Calculated properties

1. MoSe2, two-dimensional structure: rSCAN calculated E_g (direct) 1.509 eV
2. CuPd5Sn2 (Pmm2): PBE cell volume per atom 16 Å^3/atom
3. rhombohedral In2O3, ε_biax = -1.6% in the (0001) plane: PET-MAD-S 1.6 (machine-learned potential) energy difference ΔE with respect to the unstrained lattice 6.947 meV per atom, ⟨σ_∥⟩ (tension positive) -5.548 GPa
4. Ag5Cl2PS4 (Amm2): LAK calculated bandgap energy 1.9 eV; vs lab value: band gap = 2.71 eV (powder, UV-vis-NIR diffuse reflectance)
5. O9Pb3Ti2Zr (Cmmm): HSE06 calculated bandgap energy 3.2 eV
6. O4SnZr (P-4m2): PBE crystal density 6.412 g/cm^3, average nearest-neighbour interatomic distance 2.058 angstrom, unit cell dimension a 3.612 angstrom, unit-cell edge length c 5.437 angstrom, mean distance between the zirconium site and the 4 closest atoms 2.053 angstrom
7. PbSi5C6 (P3m1), -2.4% biaxial strain in the (0001) plane: LDA energy difference ΔE with respect to the unstrained lattice 22.55 meV per atom, ⟨σ_∥⟩ (tension positive) -14.17 GPa
8. Ca2AgPb (Amm2): PBEsol average DOS within approximately ±0.2 eV of the Fermi level 0.466 states/eV per atom, ⟨v_F⟩ 4.371 10⁵ m/s
9. C2HfN3Nb4 (R3m), pressurized to 16 GPa: PBEsol cell volume per atom 10 Å^3/atom
10. KCuInS3 (Imm2): PBE ΔH_f -0.4 eV/atom
11. YSc2InN4 (P4mm), -0.75% biaxial strain in the (001) plane: PBEsol relative change in the (001) interplanar spacing 0.669 %
12. beta-K2CO3 (C2/c): HSE06@PBE calculated E_g (direct) 5.874 eV
13. BaDyNbO6Sr (F-43m): PBE average DOS within approximately ±0.2 eV of the Fermi level 0.755 states/eV per atom, electron spin polarization in an energy window around E_F -100 %, largest local spin magnetic moment μ_spin 4.824 μ_B
14. Al3PSb2 (Imm2): LDA cell volume per atom 25 Å^3/atom
15. Al: PBE+D3(BJ) bulk modulus B 87 GPa; vs lab value: bulk modulus = 75.2 GPa (isothermal)
16. H4NiO2BrCl (Cm): MS2 (remark: doubtful) conduction-band effective mass 2.00 m_e
17. Ag6InSn (P4/mmm): PBEsol cell volume per atom 18 Å^3/atom
18. KMgP (P4/nmm), ε_biax = -1.5% in the (110) plane: PBE cell volume per atom 25 Å^3/atom
19. Ca2O6SnZr (P4/mmm): PBEsol calculated bandgap energy 2.8 eV
20. hcp La (P63/mmc): revPBE+D3(BJ) min. optical phonon freq. at Γ (imag. as negative) 23.14 cm^-1
21. FeNiTe2 (P-3m1): PBEsol crystal density 8.954 g/cm^3, average nearest-neighbour interatomic distance 2.579 angstrom, unit cell dimension a 3.895 angstrom, unit-cell edge length c 5.219 angstrom, mean distance between the iron site and the 8 closest atoms 2.579 angstrom
22. Mo3N4W (C2/m), under biaxial strain of +2.4% in the (100) plane, other dimensions fixed: PET-MAD-S 1.6 (machine-learned potential) energy difference ΔE with respect to the unstrained lattice 22.45 meV per atom, ⟨σ_∥⟩ (tension positive) 14.60 GPa
23. γ-N4Sn3: PBE bulk modulus B 140 GPa; vs lab value: bulk modulus = 149 GPa (γ, spinel, equation of state)
24. Al8MoTi3 (Imm2), -3% [100] uniaxial strain, lateral dimensions fixed: r2SCAN average DOS within approximately ±0.4 eV of the Fermi level 0.487 states/eV per atom
25. Hg5Se2Te3 (I-4m2): Stillinger-Weber (force field) bulk modulus B 46 GPa
26. Ga2SSe (R3m): r2SCAN+D3(BJ) cell volume per atom 23 Å^3/atom
27. H4Na2NiO10Se2 (P-1), ε_biax = -1% in the (100) plane: PBE longest Se bond length in the first coordination shell 1.701 angstrom, relative change in the (100) interplanar spacing 0.847 %
28. CaGe2Pd2 (I4/mmm): r2SCAN average DOS within approximately ±0.2 eV of the Fermi level 0.481 states/eV per atom
29. WMoN2 (P-3m1), -1% uniaxial strain along [0001]: optB88-vdW average DOS within approximately ±0.2 eV of the Fermi level 0.456 states/eV per atom, ⟨v_F⟩ 7.065 10⁵ m/s, energy difference ΔE with respect to the unstrained lattice 2.039 meV per atom, uniaxial stress (tension positive) -6.134 GPa
30. MoTe4W (P-6m2): rev-vdW-DF2 min. optical phonon freq. at Γ (imag. as negative) 23.85 cm^-1
31. Ge2NiTi (Pmn2_1), ε_biax = -0.75% in the (001) plane: PBEsol cell volume per atom 14 Å^3/atom
32. BaPbSe6Sn2 (P4/mmm): SevenNet-l3i5 (machine-learned potential) cell volume per atom 29 Å^3/atom